GGA-PBE run on CrSb (P6₃/mmc), initial structure: wurtzite finished: magnetization M = 1.53 μ_B/atom
LDA run on cementite (Fe₃C) (Pnma), +1% uniaxial strain parallel to [001] finished: magnetization M = 1.47 μ_B/atom [experimental value: unstrained Fe3C (cementite, Pnma): saturation moment per atom 1.2 μB (291 K, average per Fe atom at 18 C)]
GGA-PBE run on Li₂CuW₂O₈ (P1̄), -3% uniaxial strain parallel to [100] finished: magnetization M = 0.08 μ_B/atom
GGA-PBEsol run on Fe₂Co₂N (P4/mmm), +1.6% biaxial strain parallel to (001) finished: magnetization M = 1.58 μ_B/atom
GGA-PBEsol run on MnFePtNi (Pmmm), +1.6% biaxial strain parallel to (010) finished: magnetization M = 1.78 μ_B/atom
AM05 run on RuBiFe₂O₆ (R3), under 3 GPa finished: magnetization M = 0.10 μ_B/atom
GGA-PBE run on MnRh2Ge (Fm-3m), on the lattice of MnCo2Ge finished: magnetization M = 1.10 μ_B/atom [experimental value: unstrained MnRh2Ge (Fm-3m): saturation moment per atom 1.155 μB (saturation magnetisation)]
GGA-PBEsol run on VWCrN₃ (P3m1), keeping the TaWCrN₃ lattice finished: magnetization M = 0.18 μ_B/atom
LAK run on Co₂Ir₂NiCu₃ (P1), +1.6% biaxial strain parallel to (001) finished: magnetization M = 0.77 μ_B/atom
GGA-PBEsol run on rutile VO₂ (P4₂/mnm) finished: magnetization M = 0.33 μ_B/atom
GGA-PBE run on Fe₂AsI, 2D sheet, +1% in-plane uniaxial strain perpendicular to the shortest lattice vector, other dimensions fixed finished: magnetization M = 1.34 μ_B/atom
LDA run on CoNiCu (P3m1), +0.75% biaxial strain parallel to (101̄0) finished: magnetization M = 0.65 μ_B/atom